Calculated properties

crystal; space group; case; experiment; functional; remark; highest-frequency Γ mode without LO–TO splitting [cm-1]
Pb2SeTe; R-3m; -; -; r2SCAN meta-GGA; without LO-TO splitting; 124
rhombohedral F2HfO2Pb; R3m; -; -; SevenNet-l3i5 (machine-learned potential); without LO-TO splitting; 614
SnAl7; P4/mmm; -; -; DFT (PBEsol); without LO-TO splitting; 309
monoclinic In4N6SnZn; Cm; -; -; SevenNet-0 (machine-learned potential); without LO-TO splitting; 562
orthorhombic InLiS2; Pna2_1; applied [100]–[010] shear of +1.5%; InLiS2 (Pna21): highest zone-centre phonon 400 cm⁻¹ (at room temperature, by infrared reflectivity, on a single crystal); MACE-MPA-0 (machine-learned potential); without LO-TO splitting; 371
zinc-blende SeZn; -; -; highest zone-centre phonon 205 cm⁻¹ (zinc blende, powder, 300 K, Raman scattering); DFT (PBE); without LO-TO splitting; 195
I2Mg; -; atomically thin sheet; -; MACE-MPA-0 (machine-learned potential); without LO-TO splitting; 295
rutile HfO2; P4_2/mnm; -; HfO2 (monoclinic, P21/c): highest zone-centre phonon 774 cm⁻¹ (highest Raman-active mode, Raman spectroscopy); PW91; without LO-TO splitting; 775